(10-11) trigonal LaF₃ surface, F termination above half a plane of F, half a plane of F and La, from the bulk band edges | HSE06 hybrid DFT | ionisation energy: 9.9 eV [measured: LaF3 (P-3c1): ionisation energy 11.7 eV (film, ultraviolet photoemission threshold)]
(0001) KPO₂NH surface in R-3, no. 148, H (out of KH) termination above O, N, P, K (out of KH) and O, from the bulk band edges | r2SCAN meta-GGA | ionisation energy: 7.0 eV
(02-21) Cu₃VTe₃S surface in R3m, no. 160, Cu termination above 2 Cu, from the bulk band edges | r2SCAN meta-GGA | ionisation energy: 5.4 eV
(110) Sr₃MoN₄ surface in C2/c, no. 15, half a plane of N termination above N, from the bulk band edges | HSE06 hybrid DFT | ionisation energy: 5.0 eV
(210) ZnGeN₂ surface in P2₁/c, no. 14, N termination above GeN (out of ZnGeN₂), Zn (out of ZnGe), Ge (out of ZnGe), ZnN (out of ZnGeN₂) and N, from the bulk band edges | HSE06 hybrid DFT | ionisation energy: 7.5 eV
(110) Ca₂Ga₂O₅ surface in Ima2, no. 46, half a plane of Ga termination above CaO, from the bulk band edges | r2SCAN meta-GGA | ionisation energy: 5.6 eV
(100) BiSc₃S₆ surface in P2₁/m, no. 11, S termination above Sc and S, from the bulk band edges | r2SCAN meta-GGA | ionisation energy: 5.8 eV
(011) Ba₃MgGeN₄ surface in Pnna, no. 52, half a plane of MgN₂ termination above Ba, from the bulk band edges | HSE06 hybrid DFT | ionisation energy: 3.0 eV
(001) MgCdZn₂S₄ surface in I-42m, no. 121, half a plane of Zn termination above 2 S, from the bulk band edges | HSE06 hybrid DFT | ionisation energy: 6.6 eV
(110) cubic SrZrO₃ surface, half a plane of O termination above SrZrO, from the bulk band edges | r2SCAN meta-GGA | ionisation energy: 6.2 eV
(100) CrF₅ surface in Pbcm, no. 57, F termination above 2 F, from the bulk band edges | r2SCAN+U+rVV10 | ionisation energy: 9.2 eV
(100) spinel Mg₂GeO₄ surface, half a plane of Mg₂O₄ termination above Ge, from the bulk band edges | HSE06 hybrid DFT | ionisation energy: 10.0 eV